DFT results

AgGa2S3Br in Cm was studied in PET-MAD-S 1.6 (machine-learned potential), where its energy of formation equals -0.79 eV/atom. La2Co2Ge in R-3m was studied in LDA, where its energy of formation equals -0.25 eV/atom. LuMn2Sn2 in I4/mmm was studied in MACE-MPA-0 (machine-learned potential) (remark: not the ground state; doubtful: it relaxed to a cell whose proportions differ from the given one's by over 8%), where its volume equals 20.3 Å³/atom. Within r²SCAN, α-Bi2O3 (uniaxial strain ε = +1% along [100]) is found to have a lattice constant a of 5.939 Å, a lattice constant b of 8.127 Å, a lattice constant c of 7.499 Å, a density of 9.295 g/cm³, a mean distance to the nearest neighbour of 2.160 Å and a shortest distance from Bi to its first shell of neighbours of 2.134 Å. In the lab, Bi2O3 (monoclinic alpha, P21/c) shows a = 5.849, b = 8.166, c = 7.51 Å (P21/c setting, on the paper's own axes). In the lab, unstrained Bi2O3 (bismite, P21/c) shows a density of 9.37 g/cm³. LaIrPb2 in Cmcm was studied in GGA-PBEsol, where its volume equals 26.4 Å³/atom. GaN in P4_2/mnm was studied in GFN1-xTB (tight binding), where its volume equals 13.6 Å³/atom. Experiment gives GaN (P63mc) a volume of 11.52 Å³/atom (diffraction). Cd2EuSb2 in P-3m1 was studied in GGA-PBEsol, where its density of states within about 0.2 eV of the Fermi level equals 0.650 states/eV per atom, its spin polarisation near the Fermi level equals 92.25 % and its largest spin moment on one atom equals 6.609 μB. Within PET-MAD-S 1.6 (machine-learned potential), Rb2LiNF6 in Fm-3m (remark: without LO-TO splitting) is found to have a top optical phonon of 483 cm-1. Within r2SCAN+D3(BJ), CdSnAs2 in Ama2 is found to have an energy of formation of -0.15 eV/atom. As measured, CdSnAs2 (I-42d) has a formation enthalpy of -60.7 kJ/mol. Pt3SSe3Te2 in Cm was studied in vdW-DF-C09, where its density of states within about 0.2 eV of the Fermi level equals 0.246 states/eV per atom. Au9InSn2 in P-6m2 (under biaxial strain of +1.5% in the (0001) plane) was studied in GGA-PBEsol, where its volume equals 20.3 Å³/atom. Within r2SCAN+rVV10, PoSe2 in R-3m is found to have a theoretical smallest direct gap of 0.586 eV.